Simulation summary

Formula; Space group; Functional; Gap slope with pressure [meV/GPa]; Theoretical gap slope with log volume [eV]; Hydrostatic bulk modulus [GPa]; lab value
Mg3Sb2; P-3m1; r2SCAN+rVV10; -30.1; 1.42; 47.3; bulk modulus 38 GPa (trigonal CaAl2Si2-type, 300 K, equation of state fit to powder XRD)